Simulation summary

Compound, Symmetry, Theory, Remark, Volume [Å³ per atom], observed
LaAc₃, Pm-3m, DFT (r2SCAN), -, 43.9, -
AgAu₂, Immm, DFT (PBEsol), -, 16.8, -
Ge₂Si₃, C2/m, DFT-LDA, -, 20.6, -
Zn₂SSe, Pmc2₁, DFT (PBEsol), -, 20.8, -
In₂GaSb₂As, Cm, DFT (PBE), -, 31.9, -
SnGe₂, Imm2, PBE+D3, -, 27.9, -
MgCdZn2O4, Pm, PBE+D3(BJ), -, 13.1, -
Ga₄Al₄Sb₇As, R3m, PET-MAD-S 1.6 (machine-learned potential), -, 28.4, -
Ge₂Si, I-4m2, DFT (PBE), -, 22.7, -
β-gallium(II) sulfide, -, revPBE+D3(BJ), -, 20.8, volume = 21.57 Å³/atom (diffraction)
CaGa₂, P6₃/mmc, PET-OMat-S (machine-learned potential), -, 21.6, -
MgCdSSe, P3m1, DFT-LDA, -, 24.9, -
neighborite (sodium magnesium fluoride), -, MACE-MPA-0 (machine-learned potential), -, 11.8, "volume = 11.23 Å³/atom (225 K, diffraction)"
In (indium), I4/mmm, PET-OMAD-S (machine-learned potential), doubtful: it relaxed to a cell whose proportions differ from the given one's by over 8%, 25.6, volume = 26.14 Å³/atom (diffraction)
Y₄Ni₃PtSb₄, P-43m, r²SCAN+rVV10, -, 21.6, -
GeSi3, Cmcm, PET-OMat-S (machine-learned potential), -, 21.1, -
Ga₄AlPAs₄, Imm2, GFN1-xTB (tight binding), -, 23.2, -
AgAu3In4N4I4, C2, PBE+D3(BJ), -, 24.5, -
Sc₆AlInN₈, Pmm2, DFT (r2SCAN), -, 11.3, -
Ta₂O₅ (tantalum pentoxide), Cmmm, DFT (PBE), -, 14.1, Ta2O5 (Pmmm): volume = 12.73 Å³/atom (diffraction)
Zn₃Sb₂P₄, P-43m, RPBE, -, 25.0, -
Cd5Se4Te, I-4m2, PET-OMAD-S+D3(BJ) (machine-learned potential), -, 28.3, -
NbZrCN, P3m1, SevenNet-l3i5 (machine-learned potential), -, 11.9, -
ilmenite cobalt titanate, -, DFT (PBE), -, 10.4, volume = 10.31 Å³/atom (diffraction)
Cs2PbSnI4Br2, Pmmm, SevenNet-l3i5 (machine-learned potential), -, 48.0, -
Pb₄Te₃S, Pm-3m, DFT (PBEsol), -, 31.8, -
Pb₅S₄Te, C2/m, PET-OMat-S (machine-learned potential), -, 28.7, -
InGa₃Sb₄, Amm2, DFT (PBE), -, 31.5, -
MoReS₄, Cm, DFT-LDA, -, 16.6, -
NaLiMg2F6, Amm2, DFT (PBEsol), -, 10.5, -
Hf₃ZrCN₃, Cm, PET-MAD-S 1.6 (machine-learned potential), -, 12.0, -
NbC (niobium carbide), Immm, DFT (PBE), -, 11.4, NbC (Fm-3m): volume = 11.16 Å³/atom (diffraction)